Cd2Br5Cl (C2) / evGW0@r2SCAN / calculated E_gap 5.18 eV
AlAsO4 (I-4) / DFT (r2SCAN) / calculated E_gap 5.27 eV
GeBi4Te7 (P-3m1), -0.8% uniaxial strain along [11-20] / hybrid DFT (HSE06) / calculated E_gap 0.96 eV [measured: unstrained GeBi4Te7 (P-3m1): band gap = 0.22 eV (0 K, intrinsic conductivity against temperature)]
InAlCr4B4 (C2/m) / hybrid DFT (HSE06) / calculated E_gap 0.00 eV
Sr2CaSnTe2Se2 (P2/m), +3.6% shear strain between [001] and [010] / mBJ / calculated E_gap 2.15 eV
Mg2SiO4 (P-3m1), under biaxial strain of +1% in the (0001) plane / hybrid DFT (HSE06) / calculated E_gap 6.58 eV [measured: unstrained Mg2SiO4 (Pnma): optical gap = 8.4 eV (optical absorption and reflectivity)]
FrBrCl (C2/m), P = 4 GPa / DFT-PBEsol / calculated E_gap 2.37 eV
Mg3Zn2O5 (C2/m) / DFT (r2SCAN) / calculated E_gap 3.33 eV
AlCuNiHf (F-43m) / hybrid DFT (HSE06) / calculated E_gap 0.00 eV
Cu2MgGeTe4 (I-42m) / DFT (LDA) (remark: doubtful: the gap is so narrow that the bands may be crossed or inverted) / calculated E_gap 0.11 eV
CaRh2GaSi (I4mm), at 5 GPa / hybrid DFT (HSE06) / calculated E_gap 0.00 eV
orthorhombic Cu2GeSe3 (Imm2), -0.5% biaxial strain in the (001) plane / DFT-PBEsol / calculated E_gap 0.00 eV [measured: unstrained Cu2GeSe3 (Imm2): band gap = 0.78 eV (direct)]
CaGe4O9 (C2) / PBE0-1/3 / calculated E_gap 6.78 eV
Ga2Ba3O6 (I4/mmm) / evGW@r2SCAN / calculated E_gap 2.54 eV
CaGeCl4 (C2/m) / hybrid DFT (HSE06) / calculated E_gap 3.86 eV
Sc2S3 (R-3c), under biaxial strain of +0.8% in the (11-20) plane / WC / calculated E_gap 1.48 eV [measured: Sc2S3 (Fddd): optical gap = 2.53 eV (at an unstated temperature, by diffuse reflectance, on a powder)]